With LAK, we obtain for Cs2 Ge1 I6 Sn1 in Fm-3m, cubic (periodic 1/1 multilayer) a calculated E_gap of 0.3 eV. In the lab, Cs2 Ge1 I6 Sn1 (alloy, R3m) shows a band gap of 1.5 eV (film, optical absorption).

With DFT-LDA, we obtain for Fe1 Mn1 P2 Ta8 in P422, tetragonal (periodic 1/1 multilayer) a calculated E_gap of 0.0 eV.

With DFT-LDA, we obtain for Sr3Ca3Zn2 in Pmmm (1 + 1 superlattice) (remark: doubtful: it includes the strain energy of another functional's geometry) a formation energy of 0.1 eV atom⁻¹.

With SevenNet-l3i5 (machine-learned potential), we obtain for Cu3 Fe1 S2 Se2 in Cmm2, orthorhombic (periodic 1/1 multilayer) a G_VRH of 10.77 GPa, a Young's modulus E in the Hill approximation of 28.72 GPa, a largest normal-mode wavenumber at the simulation cell's Brillouin-zone center of 355.7 1/cm, a VRH Poisson's ratio of 0.333, a longitudinal sound velocity vl (polycrystalline) of 3.027 km/s and a transverse sound velocity vt of the polycrystalline aggregate of 1.514 km/s.

Calculations on RbKH2S2O6 in P1 (1 + 1 superlattice) with DFT-LDA (remark: doubtful: it includes the strain energy of another functional's geometry) yield a formation energy of -1.8 eV atom⁻¹.

Calculations on Al1 Fe2 Ga1 Ni2 Ti2 in P-4m2, tetragonal with MS0 (remark: doubtful: it includes the strain energy of another functional's geometry) yield a formation energy of -0.6 eV atom⁻¹.

With PBEsol0, we obtain for Ag1 Cd1 P2 Sc1 in P3m1, trigonal a calculated E_gap of 1.6 eV.

With DFT (PBEsol), we obtain for Ba1 Hg1 Sn1 Sr1 in P4/mmm, tetragonal (periodic 2/2 multilayer) a volume of 33 Å^3/atom.

Calculations on NbMoRu2Co2 in P-6m2 (1 + 1 superlattice) with DFT-LDA (remark: doubtful: the average over energy may be far from the value at the Fermi level itself, and can even change the other way) yield a density of states N(E) averaged over approximately EF ± 0.4 eV of 0.680 states/eV per atom.

With vdW-DF3-opt2, we obtain for Co1 In2 in P4/mmm, tetragonal a density of states N(E) averaged over approximately EF ± 0.4 eV of 0.681 states/eV per atom.

With PET-OMAD-S (machine-learned potential), we obtain for Pd1 Pt1 Se4 in P21/c, monoclinic (periodic 1/1 multilayer) a formation energy of -0.3 eV atom⁻¹.

Calculations on CsNaZn2AsP in P4mm (1 + 1 superlattice) with DFT (PBEsol) (remark: doubtful) yield a CBM effective mass of 0.13 mₑ.